First-principles data

crystal; space group; system; measured; method; remark; result
Cu2NiSc3; Cmmm; neutral scandium-on-nickel antisite defect, 24-atom cell, from the pure elements; -; PBEsol; -; E_form 2.16 eV
As3Be4Rb; P4/mmm; neutral arsenic-site vacancy (4-fold site), 32-atom cell; -; RS-DDH; doubtful: the moment doesn't fit the electron count, so bands are partly filled on this k-mesh; "calculated largest energy gap near the Fermi level 1.112 eV; calculated energy separation between the highest filled and lowest empty states 0.000 eV; net μ_spin per cell 0.750 μ_B; largest atomic spin magnetic moment 0.056 μ_B"
Mo2S6Se4W3; Cm; free-standing 2D crystal, 2 layers; -; HSE06+D3(BJ); -; electron affinity 3.82 eV
GeO8SiZr2; I-4m2; -; -; PBEsol; -; ΔEf -2.96 eV atom⁻¹
Si4Sn; C2/c; phosphorus dopant on a silicon site (site 2 of 4), 1 in 24; -; optPBE-vdW; -; calculated energy separation between the highest filled and lowest empty states 0.000 eV
Co2YZr (110); P4/mmm; 4.5 Å film; -; PBEsol; -; magnetic moment per atom 0.00 μ_B/atom
Zr3NbTi2Ge4; Amm2; -; -; SevenNet-0 (machine-learned potential); -; "transverse wave speed cT in a polycrystalline solid 2.445 km/s; Debye characteristic temperature from elastic data 310.7 K"
BMo4Si; P4/mcc; -; -; LDA; -; near-Fermi-level density of states (DOS, window half-width ≈ 0.4 eV) 0.709 states/eV per atom
In5La9Ru4; I4/mmm; neutral indium-site vacancy (8-fold site), 36-atom cell, from the pure elements; -; r²SCAN+SOC; doubtful: it includes the strain energy of another functional's geometry; E_form 2.25 eV
CsNaPo; P4/nmm; (100) surface, 8.0 Å film; -; HSEsol; doubtful: it includes the strain energy of another functional's geometry; γ_surf 0.28 J/m^2
hcp Co; P63/mmc; (0001) surface, 6.0 Å film; work function = 5.1 eV (hcp, (0001) face, 300 K, photoemission); HSE06; doubtful: the cells may be in different spin or electronic states, so their differences needn't come from the stated change; work function Φ 4.41 eV
B2Rh5Sc2V; P4/mbm; -; -; PBEsol+DMFT; -; "maximum dynamically screened moment of a d shell in the paramagnetic state 1.077 μ_B; max. d-shell μ_inst 2.059 μ_B"
C2N4Nb5W; Imm2; -; -; r²SCAN; -; near-Fermi-level density of states (DOS, window half-width ≈ 0.4 eV) 0.311 states/eV per atom
CaSn2Se3; C2/m; (010) surface, 6.3 Å film; -; HISS; doubtful: it includes the strain energy of another functional's geometry; γ_surf 0.58 J/m^2
Ba4SrTe5; R-3m; neutral strontium-on-barium antisite defect (site 2 of 2), 30-atom cell, from the pure elements; -; PET-MAD-S 1.6 (machine-learned potential); -; E_form 0.26 eV
CHfRu3; R-3m; -; -; MS1; -; near-Fermi-level density of states (DOS, window half-width ≈ 0.4 eV) 0.294 states/eV per atom
BiCuSr; Cmcm; -; -; r²SCAN; -; "unit cell dimension a 4.632 Å; lattice parameter b 8.016 Å; cell length c 8.950 Å; D_calc 7.199 g/cc; average nearest-neighbor distance 2.943 Å; average nearest-neighbor distance around Bi (CN = 3) 2.673 Å"
AlHf4P; P4/mcc; yttrium dopant on a hafnium site, 1 in 16; -; PBEsol; -; near-Fermi-level density of states (DOS, window half-width ≈ 0.4 eV) 0.700 states/eV per atom
RuTa5W4 (110); P4/mmm; 9.0 Å film; -; PBEsol; -; work function Φ 4.80 eV
As5Ga2In3; C2; -; -; PBEsol; -; lowest zone-centre optic mode frequency (negative when imaginary) 63.72 cm⁻¹
Al2Au4Sr3; C2/m; silver dopant on a gold site (3-fold site), 1 in 12; -; r²SCAN; -; "unit cell dimension a 11.63 Å; lattice parameter b 4.616 Å; cell length c 9.057 Å; average nearest-neighbor distance at the 3-coordinate dopant site 2.672 Å; volume change per atom 0.311 %"
BaPtSr (110); F-43m; 21.0 Å film; -; r²SCAN; -; work function Φ 2.42 eV
Nb3S4; P6_3/m; fluorine dopant on a sulfur site (6-fold site), 1 in 16; -; HSEsol; -; near-Fermi-level density of states (DOS, window half-width ≈ 0.4 eV) 0.287 states/eV per atom
Cd7MgS4Se4; P1; indium dopant on a cadmium site (site 2 of 7), 1 in 14; -; HSE06; doubtful: it includes the strain energy of another functional's geometry; substitution energy 1.15 eV
V6IrGa; Pm-3; -; -; HSE06; -; near-Fermi-level density of states (DOS, window half-width ≈ 0.4 eV) 0.632 states/eV per atom
BRh6Sc2 (111); Fm-3m; 9.1 Å film; -; PBEsol; -; γ_surf 2.39 J/m^2
BiSb2GaSe6; Cm; sheet, 2 layers; -; BEEF-vdW; doubtful; electron affinity 5.20 eV
lithium niobite (LiNbO2); -; copper dopant on a niobium site, 1 in 8; -; PBEsol; -; substitution energy 5.07 eV
RhPt3; Pm-3m; (111) surface, 4.5 Å film; -; PBEsol; -; work function Φ 5.67 eV
HfSnZr (100); P4/nmm; 10.2 Å film; -; MACE-MPA-0 (machine-learned potential); -; γ_surf 1.53 J/m^2
In2N3Sc (11-20); P3m1; 7.0 Å film; -; TASK; -; ionization energy 4.47 eV
AuCo2Se4; I4_1/amd; tellurium dopant on a selenium site, 1 in 16; -; HSE06; -; substitution energy 0.27 eV